1. Ge1 Se1 Th1 [I4/mmm]: r²SCAN E_form -1.4 eV/atom
2. Co3 Fe1 Ge1 [Cmcm]: r²SCAN first-step mass gain due to S uptake 10.5 %
3. BaRh3Sn2 [P6/mmm], (30-31) surface: r²SCAN workfunction 3.4 eV
4. Ge1 Si7 [P-43m]: r²SCAN E_form 0.0 eV/atom
5. La1 Ni2 P2 [I4/mmm]: linear response in PBEsol λep 0.34
6. Ba3 O13 V4 [C2/c]: r2SCAN+U bulk modulus 45 GPa
7. HoTiSi [P4/nmm]: r²SCAN mean atomic volume 20 Å3/atom
8. β-lithium orthophosphate: HSE computed smallest valence-to-conduction band separation at the same k-point 8.13 eV; vs experiment: Li3PO4 (Pnma): optical gap = 8.16 eV (single crystal, 293 K, optical absorption edge at K = 100 cm-1)
9. Y(NO3)3 (yttrium trinitrate) [R3]: G0W0 from HSE06 lowest direct HSE06+G0W0 bandgap 8.80 eV, smallest vertical gap relative to the band gap Eg, both from HSE06-based G₀W₀ 0.01 eV
10. Mn5 O8 [C2/m]: r2SCAN+U, by a search for non-collinear orders total magnetization from a noncollinear calculation 0.00 μB per formula unit
11. Co1 Ge1 Mn2(1 0 1) surface [I-4m2]: r²SCAN surface energy γ 1.8 J/m²
12. Mn4 Sc4 Si7 [I4/mmm]: r²SCAN mean atomic volume 15 Å3/atom
13. BaSnS2 [P21/c]: r2SCAN+rVV10 bulk modulus 33 GPa
14. Ba5 Cr5 O14 [P-3m1]: HSE net spin moment 0.0 μB/atom
15. Al2 Ge1 Mg1 N4 [I-42m]: HSE computed smallest valence-to-conduction band separation at the same k-point 4.71 eV, computed Eg^SOC 4.70 eV
16. B1 Mn6 Si2(21-30) surface [P-62m]: r²SCAN surface energy γ 2.1 J/m²